Simulation summary

With PBE, we obtain for TiNbO4 (P2_1/c) an atomic volume of 11 Å³ per atom. With PBE0@PBE, we obtain for the (100) face of orthorhombic LiGaS2 (13.1 Å film) a calculated minimum direct energy gap of 4.363 eV. Experiment gives bulk LiGaS2 (Pna21) a band gap of 4.15 eV. Calculations on a (001)-oriented slab of TiSi2 (about 9 Å thick, with Ta for the outermost Ti) with PBE yield a work function φ of 4.2 eV. With PBE, we obtain for the (001) face of Li2MnCoAs2 (P-4m2) (6.2 Å film) (remark: doubtful) a specific surface energy of 0.3 J/m^2. Calculations on the (010) face of HfZrO4 (P2_1/m) (7.1 Å film) with PBEsol yield a specific surface energy of 1.1 J/m^2. Calculations on Bi4Sb2Te9 (C2/m) with PET-MAD-S 1.6+D3(BJ) (machine-learned potential) yield a modulus of rigidity (Hill average) of 15.52 GPa and a Hill-averaged Young's modulus of 39.32 GPa. Calculations on the Vac_Zn^{0} defect (site 3 of 3) in Zn3In2S6 (P3m1) (33-atom cell) with LDA (remark: doubtful: the moment doesn't fit the electron count, so bands are partly filled on this k-mesh) yield a net spin magnetization integrated over the cell of 0.808 μB and a maximum local spin moment of 0.082 μB. With r²SCAN+rVV10, we obtain for the (11-20) face of InCu2Sb (P-6m2) (12.6 Å film) a mean density of states in a window of roughly ±0.2 eV centred on EF of 0.343 states/eV per atom. Calculations on Mg substituting for In (next to 3 As and 1 P) in In2GaPAs2 (P3m1) (1 in 8) with PBE+D3(BJ) (remark: doubtful: it includes the strain energy of another functional's geometry) yield a substitutional energy of 0.0 eV. Calculations on the (100) face of In3PAsSb (Imm2) (8.9 Å film) with PBEsol yield an IP of 4.6 eV. With PBE, we obtain for the (100) face of Mg2SnO4 (Pbam) (7.8 Å film) an electron affinity χ of 4.7 eV. Calculations on a neutral Ga-on-P antisite in GaP (R-3m) (28-atom cell, Ga-rich) with PBE yield a formation energy of 1.1 eV. Calculations on o-ZrRuP with PBEsol yield an a-axis lattice constant of 6.402 Å, a length of lattice vector b of 3.852 Å and a c of 7.283 Å. Experimentally, it has a = 6.417, b = 3.862, c = 7.322 Å (on the paper's own axes). Calculations on the Mg_Sc defect in thortveitite-type Sc2Si2O7 (25% Mg) with LDA yield a net spin magnetization integrated over the cell of 0.977 μB and a maximum local spin moment of 0.115 μB. Calculations on the Vac_Te^{0} defect in rocksalt InTe (32-atom cell) with PBEsol yield a mean density of states in a window of roughly ±0.4 eV centred on EF of 0.397 states/eV per atom. With PET-MAD-S 1.6 (machine-learned potential), we obtain for ScInN2 (R-3m) a bulk modulus of 193 GPa. With r2SCAN, we obtain for the (110) face of cubic ZnS (9.5 Å film) an average distance from each atom to its closest neighbor of 2.288 Å, a film thickness measured between the outermost atomic centers of 7.889 Å and a min. internuclear distance of 2.251 Å. Calculations on HfVSi2Ge2 (F222) with PBEsol yield a Hf–neighbour distance averaged over the 10 closest atoms of 2.737 Å. With PBEsol, we obtain for GeHfSiO6 (P2) (remark: doubtful: it includes the strain energy of another functional's geometry) a ΔH_mix relative to GeSi2O6 (C222) and GeHf2O6 (C222) of -2.833 meV atom⁻¹. With PBEsol+D3(BJ), we obtain for the Mg_Ga defect (site 1 of 6) in Ga6N3P2As (P3m1) (5.56% Mg) a mean density of states in a window of roughly ±0.4 eV centred on EF of 0.101 states/eV per atom. Calculations on the (100) face of Mg5S3Te2 (I-4m2) (8.6 Å film) with PBEsol yield an electron affinity χ of 3.2 eV. Calculations on In2Ga2As3P (Fmm2) with PET-OMAD-S (machine-learned potential) yield a ΔEf of -0.2 eV per atom. Calculations on zincblende SiSn with PBE+D2 yield a calculated Eg of 0.4 eV. Calculations on WMo2ReS8 (Pm) with PBE+D3(BJ) yield a calculated Eg of 0.0 eV. Calculations on the (001) face of Ru3Co (C2/m) (13.7 Å film) with PBEsol yield an average distance from each atom to its closest neighbor of 2.542 Å, a film thickness measured between the outermost atomic centers of 12.02 Å and a min. internuclear distance of 2.518 Å. Calculations on the (001) face of rocksalt MgSe (Fm-3m) (10.9 Å film) with PBEsol yield an IP of 5.4 eV. Calculations on the (001) face of rocksalt RbCl (9.8 Å film) with HSE06@PBE yield an electron affinity χ of 1.0 eV. Experimentally, RbCl (Fm-3m) has an electron affinity of 0.5 eV (film, photoelectric yield with synchrotron radiation). Calculations on the (11-20) surface of AuCu3OS (R3m) (9.8 Å film) with HSE06 yield an IP of 6.0 eV. With PET-OMat-S (machine-learned potential), we obtain for the (0001) face of hexagonal close-packed Pd (11.4 Å film) a specific surface energy of 1.2 J/m^2. When Pd (fcc, Fm-3m) is measured, the mean surface energy is 2.1 J/m². Calculations on the (100) face of β-AlGaO3 (17.7 Å film) with PBEsol yield an electron affinity χ of 3.9 eV. Calculations on a neutral C interstitial in CrSiTe3 (R-3) (30-atom cell) with LDA yield a net spin magnetization integrated over the cell of 16 μB and a maximum local spin moment of 3.502 μB. Calculations on the (111) surface of diamond-cubic Ge (Fd-3m) (16.4 Å film, hydrogen-capped) with PET-OMat-S (machine-learned potential) yield a γ (relative to bulk and molecular H2) of 0.227 J/m^2.